Formula & Symmetry & System & expt. & Method & Calculated minimum vertical band gap [eV] \\
\hline
NaMgAlO3 & C2/c & - & - & r²SCAN & 3.384 \\
Mn4SeTe3 & P4mm & -1% biaxial strain in the (001) plane & - & GGA-PBE & 0.630 \\
La4TeS3O4 & Cm & biaxial ε∥ = -1%, (100) plane & - & r²SCAN & 1.949 \\
HgAs2O6 & P-31m & - & - & LAK & 1.915 \\
In3GaTe2Se2 & P3m1 & +0.5% biaxial strain in the (0001) plane & - & HSE & 0.783 \\
InAl2BN4 & Pm & - & - & HSE & 3.400 \\
K5AuAs2 & P63/mmc & biaxial ε∥ = +1.6%, (10-10) plane & - & HSE06@PBE & 0.953 \\
Hg2Cd2S3Se & P3m1 & - & - & mBJ & 1.195 \\
B3 MgTe & - & - & band gap = 3.6 eV & r2SCANh & 3.624 \\
Zn3SO2 & Cmc21 & biaxial ε∥ = +0.5%, (001) plane & - & HSE06@PBE & 2.651 \\
In5PAs4 & I-4m2 & - & - & HSE & 0.303 \\
α-GaN & - & shear strain of +5.4% between the [0001] and [11-20] directions & unstrained GaN (P63mc): band gap = 3.44 eV (direct) & HSE06@PBE & 2.762 \\